Crystal & Space group & System & Method & Result & measured \\
\hline
alpha-rhombohedral B & - & - & B3LYP & calculated lowest direct band-gap energy E_dir 3.149 eV & B (amorphous): smallest direct gap = 1.38 eV (film, from spectral dependence of imaginary permittivity, optical constants) \\
BGaP2 & R3m, rhombohedral & - & rev-vdW-DF2 & calculated lowest direct band-gap energy E_dir 1.208 eV & - \\
MgSSe4Zn4 & R3m, rhombohedral & under 4.5 GPa pressure & DD-PBE0 & calculated lowest direct band-gap energy E_dir 2.921 eV & - \\
Hg2SSeTe2Zn2 & Pm, monoclinic & - & HSE & calculated lowest direct band-gap energy E_dir 0.308 eV; reciprocal of the direction-averaged inverse hole effective mass 0.158 mₑ & - \\
I4KRb2Tl & P2/m, monoclinic & - & revTPSS & calculated lowest direct band-gap energy E_dir 3.733 eV & - \\
Mg4P3Rb & P4/mmm, tetragonal & - & HSE & calculated lowest direct band-gap energy E_dir 2.244 eV; reciprocal of the direction-averaged inverse hole effective mass 0.827 mₑ & - \\
AlGeMn & I4mm, tetragonal & - & LDA (VWN) & calculated lowest direct band-gap energy E_dir 0.529 eV & - \\
Hg3Be3Se4Te2 & P3m1 & - & r2SCANh & calculated lowest direct band-gap energy E_dir 0.428 eV & - \\
AlN & P42/mnm & +3% uniaxial strain along [110], other dimensions held & GGA-PBEsol & calculated lowest direct band-gap energy E_dir 3.570 eV & AlN (F-43m): smallest direct gap = 5.93 eV (film, spectroscopic ellipsometry) \\
ordered In0.5Ga0.5As & Cm, monoclinic & - & M05 & calculated lowest direct band-gap energy E_dir 1.344 eV & In0.5Ga0.5As (alloy, F-43m): band gap = 0.75 eV \\
InAl2N3 & Cmc21 & - & HSE & calculated lowest direct band-gap energy E_dir 3.521 eV & - \\
CsRb2Ir3Se6 & Cm & - & HSE & calculated lowest direct band-gap energy E_dir 2.127 eV & - \\
ordered Cd0.375Zn0.625S & P3m1, trigonal & in the unit cell of Mg3Zn5S8 & DFT-LDA & calculated lowest direct band-gap energy E_dir 1.236 eV & - \\
Al3GaInP5 & Imm2, orthorhombic & (001) plane strained biaxially by +1% & HISS & calculated lowest direct band-gap energy E_dir 2.583 eV & - \\
CGe3Si6Sn2 & C2, monoclinic & - & HISS & calculated lowest direct band-gap energy E_dir 0.756 eV & - \\
ZrTiGe2O8 & Immm & at 5 GPa & WC & calculated lowest direct band-gap energy E_dir 1.440 eV & - \\
Cd4Hg2S3TeSe2 & Cm & -2.4% biaxial strain in the (001) plane & HSE & calculated lowest direct band-gap energy E_dir 0.625 eV & - \\
Ag2F6Te & P-31m, trigonal & - & HSE & calculated lowest direct band-gap energy E_dir 3.978 eV & - \\
SrSc2TiO6 & P-3m1 & on the lattice of SrSc2HfO6 & DD-r2SCANH & calculated lowest direct band-gap energy E_dir 3.996 eV & - \\
ordered BeSe0.5Te0.5 & I-42d, tetragonal & ε_biax = +2.25% in the (100) plane, all other strains zero & PBEsol+D3(BJ) & calculated lowest direct band-gap energy E_dir 3.315 eV & - \\
ZrPbPtS6 & P3m1 & - & DD-RSH-CAM & calculated lowest direct band-gap energy E_dir 1.721 eV & - \\
InNH2 & R3m & - & RS-DDH & calculated lowest direct band-gap energy E_dir 3.696 eV & - \\
Cd2K2SnTe4 & C2/m, monoclinic & - & PBE0 & calculated lowest direct band-gap energy E_dir 2.399 eV & - \\
Mg3CdO4 & Cmmm & at 10 GPa & HSE & calculated lowest direct band-gap energy E_dir 4.479 eV & - \\